Computed values

Within PBE0, a neutral Co vacancy in CoZnSnO4 [Imma] (28-atom cell) (remark: doubtful) is found to have a calculated widest gap near the Fermi level of 2.255 eV.
Mg2Ga3AlO8 [R3m] was studied in TASK, where its calculated widest gap near the Fermi level equals 5.295 eV and its calculated gap between filled and empty levels equals 5.295 eV.
Within r2SCAN, Mg substituting for In in spinel CdIn2O4 [Fd-3m] (25% Mg) is found to have a net spin moment of the cell of 1 μB and a largest spin moment on one atom of 0.139 μB.
Within r²SCAN+SOC, a Ga-for-B substitution in BaIr2BP [I4mm] (1 in 5) is found to have a substitution energy of -0.25 eV.
Within r2SCAN, a S-for-O substitution (next to 2 H and 1 Se) in CaH4SeO6 [C2/c] (1 in 12) is found to have a substitution energy of 2.27 eV.
L12 MnPd3 was studied in PBEsol (remark: doubtful), where its mean Fermi velocity equals 2.844 10⁵ m/s.
Ti3Ni2 [P4/mmm] was studied in r2SCAN, where its density of states within about 0.2 eV of the Fermi level equals 1.153 states/eV per atom.
Within HSEsol, the (100) face of Cs2PbCl2At2 [I4/mmm] (8.5 Å film) is found to have a calculated smallest direct gap of 2.942 eV.
The (001) face of K2VBr6 [C2/m] (11.8 Å film) was studied in vdW-DF2, where its largest spin moment on one atom equals 1.274 μB.
CaMgW2O8 [I-4] was studied in MACE-MPA-0 (machine-learned potential), where its highest zone-centre vibration of the computed cell equals 850.7 cm⁻¹.
A neutral Sr vacancy in Sr2AuSb [P4/mmm] (32-atom cell) was studied in AM05, where its density of states within about 0.4 eV of the Fermi level equals 0.355 states/eV per atom.
Within HSE06, a neutral Br vacancy in MgMnBi2S4Br2 [C2/m] (30-atom cell) (remark: not the ground state; doubtful: the moment doesn't fit the electron count, so bands are partly filled on this k-mesh) is found to have a calculated widest gap near the Fermi level of 1.923 eV, a calculated gap between filled and empty levels of 0.000 eV, a net spin moment of the cell of 15 μB and a largest spin moment on one atom of 4.566 μB.
NbW2MoS8 [Pm] was studied in rVV10, where its bulk modulus equals 58 GPa.
Within HISS, cesium copper tribromide [I4/mmm] is found to have a calculated widest gap near the Fermi level of 3.374 eV and a calculated gap between filled and empty levels of 0.579 eV. As measured, CsCuBr3 (orthorhombic, face-sharing octahedral dimers, C2221) has a band gap of 1.8 eV (powder, 300 K, diffuse reflectance UV-Vis).
A Te-for-I substitution in ordered Cs0.5Rb0.5Br0.5I0.5 [P4/mmm] (12.5% Te) was studied in PBEsol, where its lattice constant a equals 5.195 Å, its lattice constant c equals 7.227 Å, its mean distance from the doped site to its 6 nearest neighbours equals 3.660 Å and its change in volume per atom equals -0.170 %.
Within LDA, a neutral S vacancy (site 1 of 4) in Hf3PtS4Se4 [Cm] (24-atom cell) is found to have a calculated widest gap near the Fermi level of 0.404 eV and a calculated gap between filled and empty levels of 0.404 eV.
Within r²SCAN+rVV10, Sc3AsTe [P21/m] is found to have a calculated band gap of 0.00 eV.
Within r²SCAN+SOC, a neutral Pt vacancy (site 2 of 3) in La2Pt4InSi3 [P-4m2] (30-atom cell, from the pure elements) (remark: doubtful: it includes the strain energy of another functional's geometry) is found to have a formation energy of 1.71 eV.
Within rVV10, MgSc4Zr [P4/mmm] (remark: doubtful: it includes the strain energy of another functional's geometry) is found to have a formation energy of 0.01 eV per atom.
Within HSE06, the (110) face of Y5Ir4In [P4/mmm] (9.4 Å film) (remark: doubtful) is found to have a density of states within about 0.2 eV of the Fermi level of 0.489 states/eV per atom.
Within r2SCAN, the (11-20) surface of Co2Cu5 [R-3m] (5.0 Å film) is found to have a surface energy of 2.04 J/m².
A neutral Y vacancy in YZrN2 [P4/mmm] (32-atom cell) was studied in HSE06, where its density of states within about 0.4 eV of the Fermi level equals 0.150 states/eV per atom.
Within PBEsol, a neutral P vacancy (6-fold site) in La2Ni4P3 [I-4m2] (36-atom cell) is found to have a density of states within about 0.4 eV of the Fermi level of 0.485 states/eV per atom.
Within HSEsol+SOC, MgCd2Y3Au2Ag [Amm2] is found to have a volume of 22.0 Å³ per atom.